First-principles data

Task: estimate the HSE06 result for NH4Be2(BO3)F2 in R3.
Answer: computed electronic band gap 8.07 eV
When NH4Be2(BO3)F2 (R32) is measured, the optical gap is 8.12 eV (UV absorption edge).

Task: estimate the r2SCAN result for FeHf$_{15}$N$_{8}$ (iron hafnium nitride) in Imm2, #44.
Answer: computed electronic band gap 0.00 eV

Task: estimate the HSE06 result for SrV2O5 in Pmmn.
Answer: computed electronic band gap 3.23 eV

Task: estimate the r2SCANh result for Be$_{16}$Ge$_{15}$SbAs$_{32}$ in P-4, #81.
Answer: computed electronic band gap 0.00 eV

Task: estimate the DD-RSH-CAM with spin-orbit coupling result for rubidium trifluoromethoxide in P2$_{1}$/c, #14.
Answer: computed electronic band gap 12.46 eV

Task: estimate the HSEsol result for ordered Al$_{2}$GeTe$_{0.9375}$Se$_{0.0625}$ in P-4, #81.
Answer: computed electronic band gap 1.54 eV

Task: estimate the r2SCAN+rVV10 result for ordered CuIn$_{0.5}$Ga$_{0.5}$Te$_{2}$ in I-4, #82.
Answer: computed electronic band gap 0.64 eV
Measurements on CuIn0.5Ga0.5Te2 (alloy, I-42d) find a band gap of 1.27 eV (film, optical absorption).

Q: What does r2SCAN give for Ti$_{2}$Ta$_{2}$C$_{3}$ (titanium tantalum carbide) in R-3m, #166?
A: The computed electronic band gap is 0.00 eV.